Q: What does rSCAN give for an ultrathin sheet of Pt$_{3}$Te$_{2}$ (remark: doubtful)?
A: The electronic density of states near the Fermi level (within about 0.2 eV) is 0.317 states/eV per atom.

Q: What does DFT-PBE give for trigonal Pb$_{3}$Ge$_{13}$ (space group P3m1, No. 156) (remark: without LO-TO splitting)?
A: The top zone-centre optical mode is 252 cm^-1.

Q: What does MACE-MPA-0 (machine-learned potential) give for tetragonal W$_{8}$CoNiSi$_{2}$ (space group P422, No. 89)?
A: The volume per atom is 14.2 A^3/atom.

Task: estimate the DFT-PBE result for orthorhombic W$_{2}$MoO$_{9}$ (space group Cmmm, No. 65) ((100) in-plane biaxial strain of +1.6%, no out-of-plane cell relaxation).
Answer: average nearest-neighbor distance ⟨d$_{NN}$⟩ 1.931 Å, shortest W–X distance (X in the first shell) 1.920 Å and maximum first-shell bond length around tungsten 1.945 Å

Task: estimate the PET-OMAD-S (machine-learned potential) result for tetragonal WO$_{3}$ (space group P4/nmm, No. 129).
Answer: Voigt–Reuss–Hill shear modulus 94.73 GPa, Young's modulus (Voigt–Reuss–Hill average) 240.3 GPa, energy per atom referenced to the P$\bar{4}$21m structure 3.75 meV per atom, Poisson's ratio (Hill) 0.268, aggregate compressional wave velocity V$_{P}$ 6.577 km/s and polycrystalline shear wave velocity 3.700 km/s

Q: What does DFT (LDA) give for tetradymite-type Sb$_{2}$SeTe$_{2}$ (space group R$\bar{3}$m, No. 166) (ε$_{biax}$ = -2% in the (0001) plane)?
A: The strain energy E$_{s}$ is 6.745 meV per atom and the average in-plane normal stress (+ tensile, − compressive) is -1.832 GPa.

Task: estimate the DFT-PBEsol result for orthorhombic Ba$_{2}$TiSnO$_{6}$ (space group Pmm2, No. 25).
Answer: unit-cell edge length a 4.055 Å, b-axis lattice constant 8.057 Å, lattice constant c 4.109 Å, crystal density 6.645 g/cc and average nearest-neighbor distance ⟨d$_{NN}$⟩ 2.128 Å

Task: estimate the DFT-r2SCAN result for PbCl2-type ThS$_{2}$ (space group Pnma, No. 62).
Answer: volume per atom 22.6 A^3/atom
Experimentally, ThS2 (Pnma) has a volume of 22.25 Å³/atom (diffraction).

Task: estimate the MACE-MPA-0 (machine-learned potential) result for CuAsF4 (space group Cmmm) (at 8 GPa).
Answer: volume per atom 12.9 A^3/atom

Q: What does DFT-PBEsol give for rutile-type ZrO$_{2}$?
A: The lowest q = 0 optical phonon frequency ν$_{opt}$ (minus sign if imaginary) is 114.6 cm^-1, the mean high-frequency relative permittivity is 5.150, the long-wavelength refractive index n$_{∞}$ averaged over polarisation directions is 2.269 and the extraordinary minus ordinary refractive index is 0.140.
Experimentally, ZrO2 (baddeleyite, P21/c) has a size of the birefringence of 0.07 (greatest minus least index). Experimentally, ZrO2 (phase not stated) has a refractive index of 2.1 (at 633 nm). Experimentally, ZrO2 (tetragonal, P42/nmc) has an electronic permittivity of 4.9 (average over directions).

Q: What does GFN1-xTB (tight binding) give for rhombohedral GaP (space group R$\bar{3}$m, No. 166)?
A: The Voigt–Reuss–Hill shear modulus is 33.26 GPa, the Young's modulus (Voigt–Reuss–Hill average) is 84.13 GPa, the total energy per atom referenced to the wurtzite (B4) structure is 143.4 meV per atom, the Poisson's ratio (Hill) is 0.265, the hardness (Vickers, empirical estimate) is 5.022 GPa and the aggregate compressional wave velocity V$_{P}$ is 5.412 km/s.
In the lab, GaP (F-43m) shows a shear modulus of 56.5 GPa, a Young's modulus of 140 GPa, a Poisson's ratio of 0.305 (298 K) and a longitudinal speed of sound of 6.3 km/s. In the lab, GaP (zinc-blende, F-43m) shows a Knoop hardness of 950 kgf/mm².

Q: What does r2SCAN+D3(BJ) give for trigonal Hf$_{4}$TiS$_{2}$Se$_{8}$ (space group P3m1, No. 156)?
A: The volume per atom is 24.0 A^3/atom.

Q: What does GFN1-xTB (tight binding) give for In3GaP4 (space group R3m) (-2.4% biaxial strain in the (0001) plane, other dimensions held)?
A: The strain energy E$_{s}$ is 15.30 meV per atom and the average in-plane normal stress (+ tensile, − compressive) is -4.256 GPa.

Task: estimate the DFT-r2SCAN result for hexagonal Ni$_{7}$Si$_{4}$ (space group P$\bar{6}$m2, No. 187) (ε$_{biax}$ = +0.5% in the (0001) plane).
Answer: electronic density of states near the Fermi level (within about 0.4 eV) 0.464 states/eV per atom

Q: What does Stillinger-Weber (force field) give for a sheet of WMoS4 (-2% biaxial strain in its plane)?
A: The strain energy E$_{s}$ is 10.75 meV per atom and the average in-plane stress (tensile positive) is -3.212 N/m.

Q: What does AM05 give for trigonal ZrNb$_{2}$CN$_{2}$ (space group P3m1, No. 156)?
A: The electronic density of states near the Fermi level (within about 0.2 eV) is 0.438 states/eV per atom.